Crystal; Space group; Case; Method; Remark; Magnetic moment [μ_B/atom]; experimental value
β-Co; -; -; DFT-PBE; -; 1.61; saturation moment per atom = 1.75 μB (fcc)
tetragonal CrNb2N3; I4/mmm, No. 139; -; DFT-PBEsol; not the ground state; 0.46; -
trigonal ScMo4Cr2O17; P-3m1, No. 164; -; PBE+U; -; 0.00; -
hexagonal Ba2Mn2Sb2O; P6_3/mmc, No. 194; -1.5% [0001] uniaxial strain; DFT-PBE; -; 1.39; -
hexagonal Co4InBi; P-6m2, No. 187; -; SCAN; doubtful: the run may have ended in a false, metastable or unconverged electronic or spin state; 0.86; -
H2FeO2; -; sheet, +0.5% biaxial strain in its plane; DFT (LDA); -; 0.80; -
rhombohedral Mn3SnN; R-3m, No. 166; -; DFT-HSE06; -; 0.00; Mn3SnN (perovskite, Pm-3m): saturation moment per atom = 0.396 μB (ferromagnetic, per Mn atom)
ZnFeF5; P-1; -; DFT-r2SCAN; -; 0.00; -
tetragonal Pt3Fe; P4/mmm, No. 123; +0.8% [100] uniaxial strain; DFT (LDA); -; 0.00; unstrained Fe0.25Pt0.75 (alloy, Fm-3m): saturation moment per atom = 0.94 μB (4.2 K, magnetization)
orthorhombic MnFePtCo5; Pmmm, No. 47; +1% [010] uniaxial strain; DFT-PBE; -; 1.77; -
orthorhombic Ni5Ga2P; Pbam, No. 55; -; DFT-PBE; -; 0.00; -
rhombohedral BiFeO3; R3c; at 2 GPa; DFT-PBE; -; 0.00; BiFeO3 (perovskite): saturation moment per atom = 0.01 μB (in a saturating field, 5 K, weak ferromagnetism of canted antiferromagnet, epitaxial film, SQUID magnetometry)